Formula; Symmetry; Case; Theory; Remark; Energy of formation [eV per atom]; lab value
AlBa₂BiO₆; #225; -; MACE-MPA-0+D3(BJ) (machine-learned potential); -; -2.45; -
CuGaTeS; Cc; -; r²SCAN; -; -0.50; -
GeHf; #194; initial structure: NiAs type; AM05; -; -0.51; -
TiV2; Fd-3m; -; PET-OMat-S (machine-learned potential); -; 0.07; -
PtSiZr; #216; -; PET-OMat-S (machine-learned potential); -; -1.03; -
NbSi₄Ti₂Zr; #6; -; HSE; doubtful: it includes the strain energy of another functional's geometry; -0.82; -
FInO₃Pb₂; #129; -; GGA-PBEsol; -; -1.45; -
MoN₄Zn₃; #31; -; r²SCAN+rVV10; -; -0.39; -
CaPb2WO6; C2/m; -; r²SCAN+rVV10; -; -2.26; -
Hf₃N; #182; -; GGA-PBEsol; -; -1.03; -
AlC₂InZr₄; #187; -; GGA-PBEsol; -; -0.75; -
AlBiCd₂O₆; #146; -; r²SCAN; -; -1.67; -
Sr2NiGe; R3m; -; r²SCAN; -; -0.42; -
Al4SiGe3P4; Cm; -; PET-MAD-S 1.6 (machine-learned potential); -; -0.42; -
TiCuIn; P63/mmc; -; AM05; -; -0.13; -
HfTi2GeO8; Immm; -; r²SCAN; -; -3.01; -
Bi2Te3; R3m; -; rVV10; -; -0.21; Bi2Te3 (R-3m): formation enthalpy = -77.4 kJ/mol, or -0.16 eV/atom (298 K)
Mg2C3; Pnnm; -; PBEsol+D3(BJ); -; 0.19; formation enthalpy = 79.5 kJ/mol (quoted from the NIST-JANAF tables)
Al3P2As; Imm2; -; mBEEF; -; -0.74; -
BaCuScTe₃; #63; -; PET-OMAD-S (machine-learned potential); -; -1.15; -
Ge₂HfTi₂V; #115; -; RPA@r²SCAN; -; -0.50; -
ZnHgSe2; Cmmm; -; GGA-PBEsol; -; -0.38; -
S₂SnTe₂Ti; #156; -; optPBE-vdW; -; -0.61; -
AlBaSr₂; #99; -; r²SCAN; -; -0.07; -